First-principles data

compound, symmetry, case, method, remark, result, experiment
CdTiWO6, P312, -, evGW0@PBEsol, -, computed band-gap energy 4.50 eV, -
Bi2Te2O7, "C2/m, no. 12", -, LDA, -, m_e* 0.64 m₀, -
dicobalt carbide (Co2C), "Pnnm, no. 58", -2.25% (001) biaxial strain, WC, -, electronic density of states near the Fermi level (within about 0.2 eV) 0.890 states/eV per atom; elastic strain energy 13.17 meV per atom; average in-plane stress (tensile positive) -10.94 GPa, -
Ti3GaN, Pm-3m, -, LAK, -, atomic volume 14.2 A^3/atom, -
TaWSe2Te2, "P-6m2, no. 187", -, vdW-DF-cx, doubtful: it includes the strain energy of another functional's geometry, enthalpy of formation -0.36 eV per atom, -
BaSiN2, "I-42d, no. 122", -, GW (G₀W₀@r²SCAN), -, computed minimum direct band gap 3.618 eV, "BaSiN2 (Cmce): optical gap = 4.1 eV (roughly, at an unstated temperature)"
CsLiSe, "P4/nmm, no. 129", -, PBEsol, -, harmonic average of the effective mass of holes over crystal directions 0.919 m₀; Hill shear modulus 12.97 GPa; E_Hill 32.19 GPa; elastic modulus C11 41.49 GPa; elastic modulus C12 10.03 GPa, -
Ca2AuN, "R3m, no. 160", -, mBEEF, -, m_e* 0.20 m₀, -
CsRb5Au2Br4, "C2/m, no. 12", -1.5% (001) biaxial strain, HSE06, -, computed minimum direct band gap 3.768 eV, -
FeIr3, "R-3m, no. 166", -, HSE06, -, electronic density of states near the Fermi level (within about 0.4 eV) 0.636 states/eV per atom; DOS spin polarization near E_F 4.26 %; largest atomic spin magnetic moment 3.641 μ_B, -
Hg2ZnSeTe2, "Imm2, no. 44", under 3 GPa pressure, rev-vdW-DF2, -, atomic volume 30.2 A^3/atom, -
Zr3ZnPtNiAl3, P-6, -, r²SCAN, -, enthalpy of formation -0.80 eV per atom, -